{"formula": "alpha-LiAlO2", "sg": "R-3m", "xc": "r²SCAN", "remark": "without LO-TO splitting", "maximum zone-center phonon frequency (no LO-TO splitting) [cm⁻¹]": 733}
{"formula": "Al3GaMg2O8", "sg": "Cm", "xc": "MACE-MPA-0 (machine-learned potential)", "remark": "without LO-TO splitting", "maximum zone-center phonon frequency (no LO-TO splitting) [cm⁻¹]": 780}
{"formula": "HfSi", "sg": "Pnma", "case": "on the lattice of TiSi", "xc": "PET-OMAD-S (machine-learned potential)", "remark": "without LO-TO splitting", "maximum zone-center phonon frequency (no LO-TO splitting) [cm⁻¹]": 516}
{"formula": "wurtzite zinc sulphide", "sg": "P63mc", "measured": "ZnS (F-43m): highest zone-centre phonon 276.9 cm⁻¹ (inelastic neutron scattering at room temperature)", "xc": "PET-MAD-S 1.6 (machine-learned potential)", "remark": "without LO-TO splitting", "maximum zone-center phonon frequency (no LO-TO splitting) [cm⁻¹]": 334}
{"formula": "MgZn5O6", "sg": "Cm", "xc": "rigid-ion Morse (force field)", "remark": "without LO-TO splitting", "maximum zone-center phonon frequency (no LO-TO splitting) [cm⁻¹]": 678}
{"formula": "WZ indium arsenide", "measured": "InAs (P63mc): highest zone-centre phonon 217.2 cm⁻¹ (nanostructure, 78 K, Raman scattering)", "xc": "PET-MAD-S 1.6 (machine-learned potential)", "remark": "without LO-TO splitting", "maximum zone-center phonon frequency (no LO-TO splitting) [cm⁻¹]": 210}
{"formula": "AlGaN2", "sg": "P3m1", "xc": "GGA-PBEsol", "remark": "without LO-TO splitting", "maximum zone-center phonon frequency (no LO-TO splitting) [cm⁻¹]": 699}
{"formula": "Bi2Se2Te", "case": "2D sheet, strained +1% along both in-plane axes", "xc": "DFT-LDA", "remark": "without LO-TO splitting", "maximum zone-center phonon frequency (no LO-TO splitting) [cm⁻¹]": 172}